According to mBEEF, trigonal AgBi2 [No. 164] has a volume of 27.7 Å³/atom.

According to DFT (LDA), AgSbS16F6 [C2/c] (at 1.5 GPa) has a volume of 18.3 Å³/atom. In the lab, AgSbS16F6 (C2/c) at ambient pressure shows a volume of 21.92 Å³/atom (diffraction).

According to MACE-MPA-0 (machine-learned potential), AgAu2PdIn2 [P3m1] has a frequency of the lowest Γ-point optical mode (negative values denote imaginary frequencies) of 43.18 cm^-1.

At the GW (G0W0 from HSE06) level, tetragonal LiCdPS4 [No. 82] shows a calculated E_gap of 4.91 eV.

At the DFT (LDA) level, rhombohedral Pt3O8 [No. 148] (+2% biaxial strain parallel to (0001)) shows a volume of 10.5 Å³/atom.

At the DFT (LDA) level, monoclinic Au8Zn2Al [No. 12] (remark: doubtful: it includes the strain energy of another functional's geometry) shows a formation enthalpy of -0.20 eV per atom.

According to PBEsol+U, orthorhombic SrCuCrS3 [No. 63] (up-up-down spin configuration) has a maximum local spin moment of 2.975 Bohr magnetons and a total energy with respect to the solution started from parallel spins of 22.96 meV per Cr atom.

According to DFT (PBEsol), tetragonal Ti2MoIr2CoAl2 [No. 115] has a formation enthalpy of -0.68 eV per atom.

According to DFT (r2SCAN), Fe3Ir4Si [I4/mmm] (remark: not the ground state; doubtful: it relaxed to a cell whose proportions differ from the given one's by over 8%) has a DOS near EF (about ±0.2 eV) of 0.473 states/eV per atom, a spin polarization near EF of -31.97 %, a Hill shear modulus of 91.06 GPa, a VRH-averaged elastic modulus E of 243.7 GPa, a C11 of 366.3 GPa and a C12 of 168.8 GPa.

At the DFT (LDA) level, tetragonal Au6InSb [No. 139] shows a formation enthalpy of -0.06 eV per atom.

At the QSGW level, orthorhombic SrPb2Te3 [No. 71] shows a calculated minimum direct band gap of 2.112 eV.

At the MACE-MPA-0 (machine-learned potential) level, Ru2CuAl6 [C2/m] (C2/m order) shows a formation enthalpy of -0.31 eV per atom.

According to PBEsol+DMFT, hexagonal Fe4SnC2Se [No. 187] (at the lattice parameters of V4SnC2Se) has a maximum PM-phase persistent d-shell moment of 1.474 Bohr magnetons, a largest unscreened (instantaneous) d-shell local moment of 2.223 Bohr magnetons and a quasiparticle mass renormalization of 2.550.

At the PET-OMat-S (machine-learned potential) level, orthorhombic Sc6Ru3Au2 [No. 71] shows a K0 of 108 GPa.

According to DFT (PBEsol), PrPtPdGa [P63mc] has a net magnetic moment μ of 0.55 Bohr magnetons per atom.

At the HISS level, orthorhombic NbIr2 [No. 63] shows a DOS near EF (about ±0.2 eV) of 0.603 states/eV per atom.